DFT results

Q: What does r2SCAN give for the (111) surface of GaTa in Cmcm?
A: The surface energy σ is 1.7 J/m^2.

Q: What does r2SCAN+rVV10 give for Y$_{3}$O$_{4}$ in R$\bar{3}$m (non-spin-polarized)?
A: The V/N is 14 Å³ per atom.

Task: estimate the r2SCAN result for the (112) surface of Zn$_{2}$PtNb$_{4}$ in Cmmm.
Answer: vacuum work function 4.1 eV

Task: estimate the r2SCAN+rVV10 result for La$_{4}$Ba$_{2}$LiCsNF$_{15}$ in Cmmm.
Answer: volumetric mass density 5.48 g/cm3, signed distance to the hull of all other phases (positive above) 26 meV per atom and E$_{coh}$ 5.73 eV per atom

Task: estimate the r2SCAN result for LaBa$_{3}$BC$_{25}$F$_{5}$ in R3.
Answer: formation enthalpy -0.9 eV per atom

Task: estimate the HSE06 result for wurtzite-derived Mg$_{2}$SbN$_{3}$.
Answer: computed lowest direct bandgap 2.70 eV and computed E$_{g}$ (with SOC) 2.70 eV

Task: estimate the r2SCAN result for V$_{7}$Sc$_{6}$C$_{12}$ in R$\bar{3}$.
Answer: total magnetic moment per atom 0.0 Bohr magnetons per atom

Q: What does r2SCAN give for Na2NbSi4O11 in I4/m?
A: The formation enthalpy is -2.8 eV per atom.

Q: What does RPBE give for the (010) surface of ZnCaBa in Cmcm?
A: The nitrogen adsorption energy calculated with the RPBE functional is -0.84 eV.

Task: estimate the r2SCAN result for Sn$_{5}$Ru$_{8}$Nb$_{3}$Sr$_{2}$K in P4/mmm.
Answer: bulk modulus B$_{0}$ 47 GPa

Task: estimate the r2SCAN result for Ru$_{5}$W$_{2}$GeB$_{2}$ in P4/mbm.
Answer: bulk modulus B$_{0}$ 320 GPa

Q: What does r2SCAN give for H at an interstitial site (H$_\text{i}$) in InPt$_{3}$Pd$_{4}$ in C2/m?
A: The H binding energy (one added atom) is -0.06 eV, the effective volume of one added hydrogen atom is 2.8 Å³ and the net spin moment change of the simulation cell after inserting one hydrogen atom is 0.00 μB.

Q: What does HSE06 give for CoLa$_{2}$LiO$_{6}$ in I4/m?
A: The computed band gap E$_{g}$ is 1.5 eV.

Task: estimate the r2SCAN+rVV10 result for Be$_{2}$SiC$_{2}$ in P4$_{2}$/nmc.
Answer: total magnetic moment per atom 0.0 Bohr magnetons per atom

Task: estimate the r2SCAN result for Zr4GaSi7 in Imm2.
Answer: formation enthalpy -0.7 eV per atom

Task: estimate the r2SCAN result for Ga$_{2}$Cd$_{3}$Te$_{2}$O$_{12}$ in I4$_{1}$/acd.
Answer: volumetric mass density 6.34 g/cm3, signed distance to the hull of all other phases (positive above) 75 meV per atom and E$_{coh}$ 3.91 eV per atom

Task: estimate the r2SCAN result for CdMgSrP$_{2}$ in P2$_{1}$/c.
Answer: formation enthalpy -1.0 eV per atom

Task: estimate the PBEsol ΔSCF, scaled to measurement result for Ca$_{2}$BN$_{2}$H in Pnma.
Answer: estimated E$_{abs}$ (Ce³⁺, lowest 4f→5d) 2.41 eV

Task: estimate the r2SCAN result for Al$_{2}$Rh$_{3}$S in I4/mmm.
Answer: bulk modulus B$_{0}$ 63 GPa

Q: What does r2SCAN give for Nb$_{7}$Ge$_{2}$C$_{6}$ in R$\bar{3}$m?
A: The elastic shear modulus is 130 GPa and the Young's modulus (Y) is 329 GPa.

Task: estimate the r2SCAN result for TiFe40Zn7 in Cm (remark: the magnetic order is undecided).
Answer: total magnetic moment per atom 2.2 Bohr magnetons per atom

Q: What does r2SCAN give for Sc$_{2}$C in P$\bar{3}$m1 (non-spin-polarized)?
A: The formation enthalpy is -0.5 eV per atom.

Task: estimate the r2SCAN+rVV10 result for the (010) surface of AlCuS$_{2}$ in Pna2$_{1}$.
Answer: ionization potential (IP) 5.6 eV

Task: estimate the HSE06 result for perovskite UKO$_{3}$.
Answer: computed band gap E$_{g}$ 3.8 eV

Task: estimate the r2SCAN+rVV10 result for 2H-MoS$_{2}$ in P6$_{3}$/mmc.
Answer: volumetric mass density 4.86 g/cm3, signed distance to the hull of all other phases (positive above) 5 meV per atom and E$_{coh}$ 5.02 eV per atom
In experiments on it, the density is 5.06 g/cm³ (molybdenite) and the cohesive energy is 5.18 eV per atom.

Task: estimate the r2SCAN result for ScHf2InN in P4/mmm.
Answer: computed band gap E$_{g}$ 0.0 eV

Task: estimate the r2SCAN+rVV10 result for rock-salt CaSe in Fm-3m.
Answer: elastic shear modulus 37 GPa and Young's modulus (Y) 91 GPa

Task: estimate the r2SCAN result for Pb2GeO6 in P42/mnm.
Answer: V/N 12 Å³ per atom

Task: estimate the r2SCAN result for the (0001) surface of Sc$_{6}$K$_{2}$Se$_{6}$S$_{3}$ in P6$_{3}$/mcm.
Answer: vacuum work function 0.5 eV

Task: estimate the HSE06 result for AlAs in Pbca.
Answer: total magnetic moment per atom 0.0 Bohr magnetons per atom

Q: What does HSE06 give for TiMn$_{2}$O$_{5}$ in Cmcm?
A: The total magnetic moment per atom is 0.0 Bohr magnetons per atom.

Q: What does HSE06 give for YPO4 in P21/c?
A: The computed band gap E$_{g}$ is 7.6 eV.
Measurements on YPO4 (I41/amd) find an optical gap of 8.55 eV (powder, 7 K, exciton peak in VUV luminescence excitation spectrum).